Formula & Space group & Theory & Remark & Result & observed \\
\hline
Ge1 O7 Sr3 Ti1 & I4mm & hybrid DFT (HSE06) & - & calculated least direct gap 3.86 eV & - \\
Al$_{2}$O$_{3}$ (alumina) & C2/m & hybrid DFT (HSE06) & - & calculated least direct gap 6.50 eV & Al2O3 (α (corundum), R-3c): band gap 9.0 eV (approximate value) \\
alpha-gallium germanium telluride & - & hybrid DFT (HSE06) & - & calculated least direct gap 0.90 eV; calculated band gap with spin-orbit coupling 0.81 eV & - \\
Ca2 O6 Sm1 Ta1 & P2$_{1}$ & hybrid DFT (HSE06) & 4f levels left out & calculated least direct gap 6.12 eV & - \\
zinc blende indium arsenide & F$\bar{4}$3m & HSE06+D3 & - & calculated least direct gap 0.60 eV; density 5.76 g/cm³; energy above competing phases -219 meV/atom & band gap 0.36 eV (cubic, 300 K), density 5.66 g/cm³ (given as specific gravity) \\
Cu3Cd6In3Sn2S14 & P1 & hybrid DFT (HSE06) & - & calculated least direct gap 1.64 eV & - \\
AgSbO$_{3}$ (silver antimonate) & Pn$\bar{3}$ & hybrid DFT (HSE06) & - & calculated least direct gap 1.98 eV & AgSbO3 (Fd-3m): optical gap 2.3 eV (at room temperature, by spectroscopic ellipsometry, on a polished pressed pellet) \\
O4 Pt1 Zn2 & Imma & hybrid DFT (HSE06) & - & calculated least direct gap 2.75 eV; calculated band gap with spin-orbit coupling 2.45 eV & - \\
Al2 Ga1 P3 & Amm2 & hybrid DFT (HSE06) & - & calculated least direct gap 2.36 eV & - \\
Fe1 S2 Tl1 & C2/m & hybrid DFT (HSE06) & - & calculated least direct gap 2.44 eV; calculated band gap with spin-orbit coupling 2.29 eV & - \\
Au1 Rb1 Sn1 Te3 & Ibam & hybrid DFT (HSE06) & - & calculated least direct gap 1.48 eV & - \\
As1 Ga1 In1 Li1 S2 & Imm2 & DFT (r2SCAN) & - & calculated least direct gap 1.09 eV & - \\
AgScTe2 & R3m & hybrid DFT (HSE06) & - & calculated least direct gap 1.88 eV; density 5.78 g/cm³; energy above competing phases -14 meV/atom & - \\
Ge1 Mg1 Te2 & P3m1 & r2SCANh & - & calculated least direct gap 2.29 eV; density 4.72 g/cm³ & - \\
Nb1 Re1 S6 W1 & P2$_{1}$/m & DFT (r2SCAN) & - & calculated least direct gap 0.97 eV & - \\
K1 Te1 Tl1 & Pnma & r2SCAN+rVV10 & - & calculated least direct gap 1.10 eV & - \\
cubic barium zirconate & - & hybrid DFT (HSE06) & - & calculated least direct gap 4.97 eV & smallest direct gap 4.89 eV (cubic perovskite, UV-visible transmittance) \\
B1 Cu2 Nd1 S4 & P3$_{1}$21 & hybrid DFT (HSE06) & 4f levels left out & calculated least direct gap 2.03 eV & - \\
La1 Li1 O4 Pt2 & P4$_{2}$/mmc & hybrid DFT (HSE06) & - & calculated least direct gap 1.27 eV & - \\
Th$_{3}$P$_{4}$ (thorium(IV) phosphide) & I$\bar{4}$3d & hybrid DFT (HSE06) & - & calculated least direct gap 0.82 eV; density 8.50 g/cm³; energy above competing phases -102 meV/atom & band gap 0.44 eV (experimental value quoted from Schoenes et al.), density 8.44 g/cm³ (cubic, 298 K) \\
Cs2 Ge3 Hf3 O16 W1 & Cm & r2SCANh & - & calculated least direct gap 4.80 eV; density 4.36 g/cm³; energy above competing phases 80 meV/atom & - \\
perovskite sodium magnesium hydride & - & DFT (r2SCAN) & - & calculated least direct gap 4.14 eV & - \\
Be1 C2 N4 Sr1 & Pnma & r2SCAN+rVV10 & - & calculated least direct gap 4.21 eV & - \\
Mn3 O8 Ta2 & I4$_{1}$/a & hybrid DFT (HSE06) & - & calculated least direct gap 3.73 eV & - \\
Na1 Sc1 Se2 & R$\bar{3}$m & hybrid DFT (HSE06) & - & calculated least direct gap 3.05 eV; calculated band gap with spin-orbit coupling 2.05 eV; density 4.08 g/cm³; energy above competing phases -131 meV/atom & - \\
Ge9 N10 O3 & P6$_{3}$/m & hybrid DFT (HSE06) & - & calculated least direct gap 3.79 eV & - \\
Be1 P2 Si1 & Pna2$_{1}$ & hybrid DFT (HSE06) & - & calculated least direct gap 2.08 eV & - \\
Cu2WO4 & I41/amd & r2SCAN+U & - & calculated least direct gap 2.62 eV & Cu2WO4 (P1): band gap 1.97 eV (powder, diffuse reflectance) \\
RhSbTe & P213 & hybrid DFT (HSE06) & - & calculated least direct gap 1.00 eV & - \\
ZnCN$_{2}$ (zinc cyanamide) & R$\bar{3}$m & hybrid DFT (HSE06) & - & calculated least direct gap 4.81 eV & - \\
In1 S9 & R$\bar{3}$ & hybrid DFT (HSE06) & - & calculated least direct gap 1.57 eV; density 2.69 g/cm³; energy above competing phases 193 meV/atom & - \\
Hg1 O8 Sm1 W2 & P$\bar{1}$ & hybrid DFT (HSE06) & 4f levels left out & calculated least direct gap 4.03 eV; calculated band gap with spin-orbit coupling 3.73 eV & - \\